Calculated properties

Zr substituting for Gd in GdO [F-43m] (1 in 16) was studied in r²SCAN, where its electronic DOS in a window of about ±0.4 eV centered on the Fermi energy equals 0.245 states/eV per atom, its degree of spin polarisation around EF equals -14.02 %, its total spin magnetic moment of the cell equals 120 μB and its maximum local spin moment equals 7.002 μB.
A sheet of 1T-SnSe2 [P-3m1] (5 layers) was studied in PBE+D3(BJ), where its calculated minimum direct band gap equals 0.826 eV. When bulk SnSe2 (P-3m1) is measured, the smallest direct gap is 1.62 eV (optical measurement).
A sheet of InGaSSe [R3m] (3 layers) was studied in PBE+D3(BJ) (remark: doubtful), where its electron affinity χ equals 4.74 eV.
Within GGA-PBEsol, Ba2RbPCl2 [P-6m2, No. 187] is found to have a bulk modulus K of 25 GPa.
ordered Ta0.5Nb0.5N [Imm2, No. 44] was studied in GGA-PBEsol, where its density ρ equals 11.76 g/cm³, its mean nearest-neighbour distance equals 2.207 Å and its mean nearest-neighbour (NN) distance of nitrogen for a coordination number of 6 equals 2.219 Å.
Within GGA-PBEsol, ordered SrHf0.5Zr0.5O3 [I4/m, No. 87] is found to have a cell parameter a of 5.725 Å, a unit-cell parameter c of 8.297 Å, a density ρ of 6.605 g/cm³, a mean nearest-neighbour distance of 2.176 Å and a shortest interatomic distance of 2.069 Å.
Within GGA-PBE, the (10-11) surface of AgIn2 [P-3m1] (8.1 Å film) is found to have a specific surface energy of 0.48 J m-2.
a (1 1 0)-oriented PtZrSi surface [F-43m, No. 216] (6.5 Å film) was studied in GGA-PBE, where its vacuum work function equals 3.89 eV.